compound	symmetry	case	measured	functional	remark	result
GeSi$_3$O$_8$	Cmmm	neutral oxygen vacancy defect (site 1 of 3), 24-atom host supercell	-	AM05	-	theoretical largest gap near E$_F$ 2.763 eV; theoretical highest occupied to lowest unoccupied eigenvalue gap 2.763 eV
zinc metasilicate	Cm	neutral zinc vacancy defect (4-fold site), relative to the pure elements, supercell of 40 atoms	-	DFT (r2SCAN)	doubtful: it relaxed to a cell whose proportions differ from the given one's by over 8%	energy of formation 2.99 eV
TaNbP$_2$	Cm	-	-	PET-OMAD-S+D3(BJ) (machine-learned potential)	-	formation energy -1.12 eV per atom
beta-NaFeO2-type zinc germanium dinitride	-	-	volume = 11.40 Å³/atom (diffraction)	PET-MAD-S 1.6 (machine-learned potential)	-	volume per atom 11.3 Å^3/atom
rock-salt ScN	Fm-3m	Zr substituting for Sc, 1 in 16	-	MACE-MPA-0 (machine-learned potential)	-	energy of substitution -0.19 eV
HfSiN$_2$O	P2$_1$	bismuth replacing silicon, on 1 of 6 sublattice sites	-	DFT (PBE)	-	cell spin magnetic moment 1 μ_B; largest atomic spin magnetic moment 0.225 μ_B
CGeSi6	P3m1	In substituting for Ge, 1 in 4	-	DFT (r2SCAN)	doubtful: it includes the strain energy of another functional's geometry	energy of substitution 1.37 eV
HfZrO4	P-4m2	neutral Li interstitial, 24-atom cell	-	DFT (LDA)	doubtful	cell spin magnetic moment 0.010 μ_B; largest atomic spin magnetic moment 0.001 μ_B
indium gallium zinc oxide	R3m	-	InGaZnO4 (R-3m): band gap = 3.5 eV (single crystal)	DFT (LDA)	-	theoretical direct gap E$_g$,dir 1.344 eV
1T-titanium disulphide	P$\bar{3}$m1	neutral titanium self-interstitial, 27-atom host supercell	-	r2SCAN+rVV10	-	electronic density of states near the Fermi level (within about 0.4 eV) 0.397 states/eV per atom
Fe$_7$Co	Im$\bar{3}$m	neutral iron vacancy defect (next to 8 Fe), 32-atom host supercell	-	DFT (PBE)	-	electronic density of states near the Fermi level (within about 0.4 eV) 0.782 states/eV per atom; spin polarisation near the Fermi level -7.32 %; cell spin magnetic moment 73.86 μ_B; largest atomic spin magnetic moment 2.683 μ_B
Mg4I3Br5	-	sheet	-	HSE06@PBE	-	theoretical largest gap near E$_F$ 5.009 eV; theoretical highest occupied to lowest unoccupied eigenvalue gap 5.009 eV
IrCu	P4/mmm	(110) surface, 11.3 Å film	-	DFT (PBEsol)	-	avg. NN distance r$_{NN}$ 2.588 angstrom; vertical distance between the film's topmost and bottommost nuclei 9.368 angstrom; separation of the closest pair of atoms 2.563 angstrom
InCr$_3$O$_4$Cl$_4$	-	two-dimensional (2D) nanosheet	-	RPBE	doubtful	ionisation energy 5.66 eV
CeSn$_3$	-	(111) surface slab, ca. 8 Å thick, outermost cerium exchanged for yttrium	-	DFT (PBE)	-	total magnetic moment per atom 0.09 μ_B/atom
In$_2$Al$_2$PAs$_3$	Cm	-	-	DFT (PBEsol)	-	formation energy -0.32 eV per atom
HfTaC$_2$	R$\bar{3}$m	neutral interstitial hydrogen atom, relative to the pure elements, supercell of 28 atoms	-	DFT (r2SCAN)	-	energy of formation 1.66 eV
ScTaO4	Pnc2	Zr substituting for Sc, 1 in 4	-	DFT (PBEsol)	-	cell parameter a 5.149 angstrom; length of lattice vector b 4.746 angstrom; lattice constant c 5.704 angstrom; ⟨d$_{NN}$⟩ (dopant site, 6-fold coordination) 2.098 angstrom; volumetric strain based on volume per atom 0.612 %
Li$_2$TaNbO$_6$	R3	-	-	DFT (PBEsol)	-	G$_H$ 79.28 GPa; Young's modulus E in the Hill approximation 195.9 GPa; enthalpy of mixing ΔH$_{mix}$ from the R3c end members LiNbO$_3$ and LiTaO$_3$ 1.799 meV/atom; isotropic Poisson ratio (VRH) 0.236; v$_L$ (polycrystal) 6.149 km/s; shear sound speed (polycrystalline) 3.616 km/s
TaSSe	P3m1	P substituting for Se (site 4 of 4), 1 in 12	-	PBE+D3(BJ)	doubtful	electronic density of states near the Fermi level (within about 0.4 eV) 0.647 states/eV per atom
In$_2$SeS	R3m	two-dimensional (2D) nanosheet, 4-layer	-	RPBE+D3	-	theoretical direct gap E$_g$,dir 0.902 eV
In$_5$AlN$_6$	P3m1	neutral indium vacancy defect (site 1 of 5), 36-atom host supercell	-	PW91	-	cell spin magnetic moment 3 μ_B; largest atomic spin magnetic moment 0.752 μ_B
dipalladium silicide	P31m	neutral antisite palladium on the silicon sublattice (site 2 of 2), 27-site supercell, μ_Si at the Si-rich limit	-	PET-OMat-S (machine-learned potential)	-	energy of formation 4.42 eV
Pd$_2$Au$_3$	C2/m	(100) surface, 4.0 Å thick film	-	rev-vdW-DF2	doubtful	electronic density of states near the Fermi level (within about 0.2 eV) 0.662 states/eV per atom
half-Heusler HfPtGe	F-43m	(110) surface, 8.6 Å film	-	DFT (PBEsol)	-	work function Φ 4.20 eV
InGaAsSb	R3m	(11$\bar{2}$0) surface, 6.6 Å thick film	-	DFT (PBE)	-	avg. NN distance r$_{NN}$ 2.612 angstrom; vertical distance between the film's topmost and bottommost nuclei 5.250 angstrom; separation of the closest pair of atoms 2.509 angstrom
germanium(II) sulfide	R3m	(11$\bar{2}$0) surface, 15.0 Å thick film	-	DFT (PBE)	doubtful: the cells may differ in a second way, such as a distortion that only some of them made, so their differences needn't come from the stated change	surface energy 0.27 J m⁻²
CdI2-type H$_2$ZnO$_2$	-	two-dimensional (2D) nanosheet, 2-layer	-	HSE06@PBE	-	theoretical direct gap E$_g$,dir 4.271 eV
Ru$_2$Ir	C2/m	(001) surface, 18.7 Å thick film	-	vdW-DF-cx	-	electronic density of states near the Fermi level (within about 0.2 eV) 1.017 states/eV per atom
NaInSeTe	C2/m	(100) surface, 4.0 Å film	-	DFT (PBEsol)	-	electron affinity 3.66 eV
NbMoIr$_2$Si$_2$	Pmc2$_1$	-	-	DFT (PBE)	-	electronic density of states near the Fermi level (within about 0.4 eV) 0.531 states/eV per atom; spin polarisation near the Fermi level 3.59 %; largest atomic spin magnetic moment 0.398 μ_B
Ta2N	P-31m	-	formation enthalpy = -270.7 kJ/mol (298.15 K, combustion bomb calorimetry)	RPBE	doubtful: it includes the strain energy of another functional's geometry	formation energy -0.77 eV per atom